1. SrZrO3 in Pnma, F substituting for O (site 2 of 2), 4.17% F: GGA-PBE (remark: doubtful) net spin moment of the cell 0.374 μB, largest spin moment on one atom 0.025 μB
2. KSn₂AsBr₂(112̄0) surface in P6̄m2, 8.3 Å film: GGA-PBE ionization potential 4.13 eV
3. NiPt in R-3m, (11-20) surface, 5.4 Å film: GGA-PBEsol surface energy 2.41 J/m2
4. NbMo(010) surface in Cmmm, 9.1 Å film: GGA-PBE mean distance to the nearest neighbour 2.721 Å, distance between the film's outermost nuclei 6.881 Å, shortest distance between two atoms 2.660 Å
5. Hf3Rh3Si2Ge in P3, Ga substituting for Si (next to 3 Hf and 6 Rh), 1 in 6: GGA-PBE density of states within about 0.4 eV of the Fermi level 0.560 states/eV per atom
6. CoAl2 in P2/m, (001) surface, 12.7 Å film: GGA-PBE surface energy 1.64 J/m2
7. sodium yttrium fluoride(112̄0) surface in R3̄m, 3.8 Å film: vdW-DF electron affinity 1.61 eV
8. niningerite (magnesium sulphide), (001) face, 12.9 Å film: HSE06@PBE calculated smallest direct gap 4.269 eV
9. PdNi(112̄0) surface in R3̄m, 9.4 Å film: GGA-PBE mean distance to the nearest neighbour 2.539 Å, distance between the film's outermost nuclei 8.152 Å, shortest distance between two atoms 2.443 Å
10. hcp cobalt(101̄0) surface in P6₃/mmc, 12.8 Å film: GGA-PBEsol mean distance to the nearest neighbour 2.418 Å, distance between the film's outermost nuclei 11.19 Å, shortest distance between two atoms 2.393 Å
11. Hf₂ZrTiO₈ in I4̄, neutral Zr-on-Hf antisite (4-fold site), 24-atom cell: GGA-PBEsol mean outward shift of the defect site's first shell of neighbours 0.015 Å, largest shift of a host atom 0.016 Å
12. Ni2P in P-62m, (10-10) surface, 15.1 Å film: r²SCAN calculated band gap 0.00 eV [experiment: bulk Ni2P (P-62m): band gap 0 eV (metallic, no gap)]
13. AgP₂VSe₆ in C2: HSE03 magnetic moment 0.20 μB/atom [experiment: saturation moment per atom 0.15 μB (isothermal magnetization)]
14. CoNiSi₂(010) surface in Pmc2₁, 5.8 Å film: GGA-PBEsol mean distance to the nearest neighbour 2.210 Å, distance between the film's outermost nuclei 4.789 Å, shortest distance between two atoms 2.179 Å
15. TiTaAl₄ in Amm2, neutral Al vacancy (site 1 of 4), 36-atom cell: r²SCAN mean outward shift of the defect site's first shell of neighbours -0.022 Å, largest shift of a host atom 0.084 Å
16. orthorhombic dinickel silicide(010) surface, 3.7 Å film: MACE-MPA-0 (machine-learned potential) surface energy 1.98 J/m2